formula; symmetry; case; experimental value; theory; remark; result
Nb3TiS6Se2; No. 166; -; -; DFT (PBEsol); -; volume per atom 19.2 Å³/atom
Ti2WHfSi4; No. 25; pressurized to 6 GPa; -; PET-MAD-S 1.6 (machine-learned potential); -; volume per atom 14.9 Å³/atom
GdMn2Si2; I4/mmm; +1.6% biaxial strain in the (001) plane; unstrained GdMn2Si2 (tetragonal ThCr2Si2-type, I4/mmm): saturation moment per atom 0.9 μB (5 K, vibrating sample magnetometry); r2SCAN meta-GGA; -; magnetization M 2.40 μ_B/atom
WCrTa; No. 115; -; -; r2SCAN meta-GGA; -; "cell length a 5.115 Å; c 7.117 Å; density 14.87 g/cm3; nearest-neighbor distance averaged over all atoms 2.592 Å"
GaCaAsO; No. 186; [0001], [1-100] shear strain component = +0.75%; -; HISS; -; "calculated E_g^dir 3.049 eV; directional harmonic mean hole mass ⟨1/m_h*⟩⁻¹ 0.240 m_0; strain energy per atom 0.110 meV per atom; tangential stress 0.236 GPa"
Ni2CeMgP2; No. 164; -; -; HSE06 hybrid DFT; -; DOS near E_F (about ±0.2 eV) 0.116 states/eV per atom
Cr2Se3; No. 163; +1% biaxial strain parallel to (0001); unstrained Cr2Se3 (R-3): volume 19.49 Å³/atom (diffraction); PET-OMat-S (machine-learned potential); -; volume per atom 20.8 Å³/atom
Pt5Co3; No. 25; -; -; MS0; doubtful: it includes the strain energy of another functional's geometry; E_f -0.11 eV per atom
SnSTe; P3m1; -; -; DFT-LDA; -; "DOS near E_F (about ±0.2 eV) 0.410 states/eV per atom; Fermi-surface average of v_F 5.057 10⁵ m/s; ΔE relative to P2/m 37.20 meV per atom"
CaF2; No. 194; -; CaF2 (Fm-3m): volume 13.58 Å³/atom (diffraction); PBEsol+D3; -; volume per atom 11.5 Å³/atom
SnPdSe4; No. 12; initial space group P-1; -; HSE06 hybrid DFT; doubtful: it includes the strain energy of another functional's geometry; E_f -0.35 eV per atom
Co4NbLu; No. 216; -; -; r2SCAN+rVV10; -; DOS near E_F (about ±0.2 eV) 1.241 states/eV per atom
ordered Mg0.25Hg0.5Zn0.25Te; No. 115; -0.5% uniaxial strain parallel to [001]; -; DFT (PBEsol); -; "directional harmonic mean hole mass ⟨1/m_h*⟩⁻¹ 0.089 m_0; strain energy per atom 0.064 meV per atom; uniaxial stress σ (positive in tension) -0.126 GPa"
RuCo2IrSi4; No. 47; -; -; PET-OMat-S (machine-learned potential); -; min. optical phonon freq. at Γ (imag. as negative) -68.37 cm⁻¹
Ga2Sr; No. 191; +3% uniaxial strain parallel to [1-100]; -; MACE-MPA-0 (machine-learned potential); -; "strain energy per atom 6.225 meV per atom; uniaxial stress σ (positive in tension) 2.464 GPa"
cubic perovskite NiBaO3; No. 221; using the SrNiO3 cell parameters; -; MN15-L; doubtful; spin polarisation of the electronic states near the Fermi level -75.05 %
ordered CsBaP0.5As0.5; No. 99; -; -; r2SCAN meta-GGA; doubtful; directional harmonic mean hole mass ⟨1/m_h*⟩⁻¹ 1.107 m_0
HgZnCuBSe4; No. 82; -1% uniaxial strain parallel to [100]; -; r2SCAN meta-GGA; -; volume per atom 20.9 Å³/atom
RuSr3O6; No. 12; -; -; TM; -; calculated E_gap 0.00 eV
Na2SiMoN4; No. 82; +4.5% biaxial strain parallel to (001); -; HISS; -; calculated E_g^dir 4.101 eV
ordered Sn0.5Ge0.5InP2; No. 42; -1.5% biaxial strain parallel to (001); -; HSE06 hybrid DFT; -; DOS near E_F (about ±0.2 eV) 0.070 states/eV per atom
CuSrSeF; No. 129; +0.75% biaxial strain parallel to (001); CuSrSeF (P4/nmm): band gap 2.8 eV (film, UV-vis-NIR optical transmission); r2SCAN meta-GGA; -; calculated E_g^dir 1.733 eV
LuSnO; P4/nmm; -; -; MACE-MPA-0 (machine-learned potential); -; bulk modulus 74 GPa
Fe3PtPd2Ni2; Amm2; +0.5% biaxial strain in the (010) plane; -; DFT (PBEsol); -; distance from Fe to its farthest first-shell neighbor 2.767 Å